DFT results

formula	space group	experimental value	theory	remark	result
fcc Cu(100) on top of TiO2(100) [P4_2/mnm], fit 3	-	-	r²SCAN+rVV10	-	minimum atom–atom distance between film and substrate 1.93 Å; interface dipole potential step ΔV -0.876 eV
SrTiO3/KTaO3 interface, pseudomorphic on SrTiO3(001)	-	-	a dielectric-dependent hybrid with spin–orbit coupling	this method failed a lab check: barrier for electrons	conduction band offset ΔEc (positive if lower in SrTiO3) -0.121 eV
Pmn21 WTe2(001) on Pnnm FeAs2(101)	-	-	r²SCAN+rVV10	this method failed a lab check: work of separation	work of separation W_sep 0.626 J m⁻²
iron manganese germanide (Fe2MnGe)	Fm-3m	Fe2MnGe (hexagonal DO19, P63/mmc): saturation moment per atom 1.212 μB (5 K, vibrating sample magnetometry)	revTPSS	-	largest local moment 2.50 Bohr magnetons; μ0M 0.00 T; Fermi-level spin polarization magnitude 0.00 %; FM stabilisation energy against the most favourable competing order -18 meV per magnetic atom
orthorhombic BaGeO3(001) on top of tetragonal SnO2(101)	-	-	r²SCAN+rVV10	-	work of separation W_sep 1.49 J m⁻²; minimum atom–atom distance between film and substrate 2.11 Å; interface dipole potential step ΔV -2.78 eV
Pnnm RuAs2(010) on F-43m GaP(110)	-	-	r²SCAN+rVV10	-	work of separation W_sep 1.68 J m⁻²; minimum atom–atom distance between film and substrate 2.46 Å; interface dipole potential step ΔV -0.265 eV
Fm-3m Cu(100) on Fm-3m HoN(100)	-	-	r²SCAN+rVV10	-	minimum atom–atom distance between film and substrate 2.04 Å; interface dipole potential step ΔV 1.65 eV
rhombohedral Sb2Te2Se(0001)/trigonal Tm2O2S(0001) heterostructure	-	-	r²SCAN+rVV10 with HSE06 band edges	4f levels left out	valence band offset ΔEv (positive if lower in Tm2O2S) 1.02 eV; conduction band offset ΔEc (positive if lower in Tm2O2S) -2.90 eV